Q: What does HSE06@PBE give for Si5GeN8 (space group R-3m, rhombohedral)?
A: The calculated energy band gap is 3.63 eV.

Q: What does r2SCAN meta-GGA give for β-PbF2?
A: The calculated energy band gap is 4.86 eV.
In the lab, it shows a band gap of 5.0 eV (CaF2 type, approximate).

Task: estimate the r2SCAN meta-GGA result for a (001)-oriented film of ZrSb (about 8 Å thick, with As for the outermost Sb).
Answer: calculated energy band gap 0.00 eV

Task: estimate the AM05 result for GaAl3O6 (space group Cm, monoclinic).
Answer: calculated energy band gap 3.65 eV
As measured, GaAl3O6 (alloy, R-3c) has a band gap of 7.88 eV (film, XPS energy-loss onset).

Task: estimate the HSE06@PBE result for NaLuSSe (space group I41md, tetragonal).
Answer: calculated energy band gap 2.91 eV

Task: estimate the DFT (PBE) result for the (110) surface of NiMnCoFe (space group P4mm, tetragonal) (4.1 Å film).
Answer: calculated energy band gap 0.00 eV

Task: estimate the HSE06@PBE result for the (001) surface of AlTaO4 (space group P2/c) (9.8 Å film).
Answer: calculated energy band gap 4.88 eV

Task: estimate the HSE06+D3(BJ)-ATM result for a freestanding sheet of W3Te5Se.
Answer: calculated energy band gap 1.76 eV

Q: What does DFT (PBEsol) give for the (100) surface of tetragonal HfO2 (5.4 Å film)?
A: The calculated energy band gap is 2.56 eV.
Experiment gives bulk HfO2 (monoclinic, P21/c) a band gap of 6.0 eV (approximate).

Task: estimate the r2SCAN meta-GGA result for the (001) surface of diamond cubic Si (17.8 Å film, hydrogen-capped).
Answer: calculated energy band gap 1.12 eV
In the lab, bulk Si (crystalline, Fd-3m) shows a band gap of 1.1 eV.

Q: What does DFT (PBE) give for the (111) surface of δ′-Al3Li (space group Pm-3m, cubic) (20.9 Å film)?
A: The calculated energy band gap is 0.00 eV.

Task: estimate the DFT (PBEsol) result for a (110)-oriented film of AlN (about 11 Å thick, with Ga for the outermost Al).
Answer: calculated energy band gap 2.43 eV

Q: What does HSE06 hybrid DFT give for the (10-10) surface of SnKAs (space group P63mc, hexagonal) (7.1 Å film)?
A: The calculated energy band gap is 0.78 eV.
Experimentally, bulk SnKAs (P63mc) has a band gap of 0.65 eV (powder, diffuse reflectance).

Task: estimate the r2SCAN meta-GGA result for the (010) surface of PtCoSi2 (space group Pmc21, orthorhombic) (11.8 Å film).
Answer: calculated energy band gap 0.00 eV

Task: estimate the AM05 result for the (001) surface of Ru2GeSi (space group P21, monoclinic) (14.5 Å film).
Answer: calculated energy band gap 0.00 eV
Experimentally, bulk RuSi0.5Ge0.5 (alloy, P213) has a band gap of 0.2 eV (electrical transport).

Task: estimate the HSE06@PBE result for a freestanding sheet of In2PBr (space group Pmn21, orthorhombic) (1 layer).
Answer: calculated energy band gap 0.64 eV

Q: What does HSE06@PBE give for the (100) surface of In2SeS (space group Pmn21, orthorhombic) (8.1 Å film)?
A: The calculated energy band gap is 1.54 eV.

Task: estimate the DFT (PBEsol) result for the (010) surface of AgSe (space group C2/c, monoclinic) (8.2 Å film).
Answer: calculated energy band gap 0.00 eV

Task: estimate the HSE06@PBE result for YH2F (space group P6/mmm).
Answer: calculated energy band gap 2.26 eV

Q: What does HSE06@PBE give for the (010) surface of LiNaS2 (space group C2/m, monoclinic) (11.4 Å film)?
A: The calculated energy band gap is 2.21 eV.

Q: What does PBE0 give for CuNaO2 (space group C2/m, monoclinic)?
A: The calculated energy band gap is 3.17 eV.

Q: What does HSE06@PBE give for a freestanding sheet of 3R-MoSe2 (4 layers) (remark: doubtful: the step to a band edge, which was taken from another method's bands, may not hold here)?
A: The calculated energy band gap is 1.40 eV.
In the lab, MoSe2 (R3m) shows an optical gap of 1.54 eV (nanostructure, 1 layer, photoluminescence).

Task: estimate the r2SCAN+rVV10 result for the (001) surface of CdO (space group P42/mnm) (3.6 Å film).
Answer: calculated energy band gap 1.51 eV
When bulk CdO (Fm-3m) is measured, the optical gap is 2.2 eV.

Task: estimate the r2SCAN meta-GGA result for the (100) surface of Ruddlesden–Popper TiLaKO4 (7.6 Å film).
Answer: calculated energy band gap 3.39 eV
When bulk TiLaKO4 (P4/nmm) is measured, the band gap is 4.09 eV (powder).

Q: What does LDA (VWN) give for a freestanding sheet of rhombohedral BN (1 layer)?
A: The calculated energy band gap is 4.54 eV.
When BN (R3m) is measured, the optical gap is 6.15 eV (film, 1 layer, 4 K, deep-UV reflectance contrast).

Q: What does HSE06 hybrid DFT give for the (110) surface of clausthalite (PbSe) (8.8 Å film)?
A: The calculated energy band gap is 1.76 eV.
In experiments on bulk PbSe (Fm-3m), the band gap is 0.27 eV (approximate).

Task: estimate the HSE03 result for Bi2Sb2S3Te3 (space group Cm).
Answer: calculated energy band gap 0.63 eV

Q: What does DFT-LDA give for the (100) surface of Cu2ThSi2 (space group I4/mmm, tetragonal) (4.1 Å film)?
A: The calculated energy band gap is 0.00 eV.

Task: estimate the HSE06 hybrid DFT result for the (100) surface of rutile VO2 (11.3 Å film).
Answer: calculated energy band gap 0.00 eV
As measured, bulk VO2 (phase not stated) has a band gap of 0.6 eV (insulating phase).

Task: estimate the HSE06@PBE result for the (0001) surface of corundum-type In2S3 (5.8 Å film).
Answer: calculated energy band gap 2.36 eV
Experimentally, bulk In2S3 (β, I41/amd) has a band gap of 2.0 eV (direct).

Q: What does HSE06 hybrid DFT give for a freestanding sheet of BiSbTe3 (space group C2/m, monoclinic) (1 layer)?
A: The calculated energy band gap is 1.18 eV.

Task: estimate the AM05 result for Na2KSbS4 (space group I-42m, tetragonal).
Answer: calculated energy band gap 2.10 eV